{"formula": "wurtzite aluminium nitride", "case": "(0001) biaxial strain, ε = +4.5%", "xc": "MEAM (force field)", "mean atomic volume [Å^3/atom]": 10.7, "observed": "unstrained AlN (P63mc): volume = 10.43 Å³/atom (diffraction)"}
{"formula": "Ba3CdF8", "sg": "Pm-3m", "xc": "DFT-PBEsol", "remark": "doubtful: the cell and its end members may not have kept one structure", "formation energy referenced to the Fm-3m phases of CdF2 and BaF2 [meV atom⁻¹]": 48.10}
{"formula": "tetragonal rutile tin(IV) oxide", "case": "(001) biaxial strain, ε = -1%", "xc": "PBEsol+D3", "mean atomic volume [Å^3/atom]": 12.3, "observed": "unstrained SnO2 (P42/mnm): volume = 11.92 Å³/atom (diffraction)"}
{"formula": "AlMo3", "sg": "P4/mmm", "xc": "PET-MAD-S 1.6 (machine-learned potential)", "ΔHf [eV/atom]": -0.04}
{"formula": "CaCN2 (calcium carbodiimide)", "sg": "R-3m, #166", "case": "(0001) biaxial strain, ε = +1.5%", "xc": "WC", "energy relative to the unstrained structure [meV atom⁻¹]": 2.197, "⟨σ∥⟩ (tension positive) [GPa]": 1.602}
{"formula": "rock-salt GaTe", "sg": "Fm-3m", "xc": "PBEsol+SOC", "average DOS within approximately ±0.2 eV of the Fermi level [states/eV per atom]": 0.388, "average vF [10⁵ m/s]": 11.66}
{"formula": "AuTa", "sg": "P4/mmm", "xc": "PBE+SOC", "average DOS within approximately ±0.2 eV of the Fermi level [states/eV per atom]": 0.695, "average vF [10⁵ m/s]": 6.025}
{"formula": "CuAu-ordered AlGaAs2", "xc": "PET-OMAD-S (machine-learned potential)", "mean atomic volume [Å^3/atom]": 22.8}
{"formula": "Na2LiF3", "sg": "Immm", "xc": "DFT-PBEsol", "average bond length from Na to its 6 closest atoms [angstrom]": 2.265}
{"formula": "Al2PSb", "sg": "P-4m2, #115", "xc": "PBE+D3", "hole effective mass mh* harmonically averaged over directions [mₑ]": 0.242}
{"formula": "TaNbCN", "sg": "P3m1, #156", "xc": "r2SCAN+D3(BJ)", "average DOS within approximately ±0.2 eV of the Fermi level [states/eV per atom]": 0.554, "average vF [10⁵ m/s]": 3.590, "ħω_p (directional average) [eV]": 4.375, "ωp (basal plane) [eV]": 4.013, "free-carrier plasma energy in the c direction [eV]": 5.019, "ρ0λ averaged over transport directions [10⁻¹⁶ Ω m²]": 11.38}
{"formula": "B1 scandium(III) nitride", "case": "(001) biaxial strain, ε = -1.2%", "xc": "CHGNet 0.3.0 (machine-learned potential)", "mean atomic volume [Å^3/atom]": 11.4, "observed": "unstrained ScN (Fm-3m): volume = 10.94 Å³/atom (diffraction)"}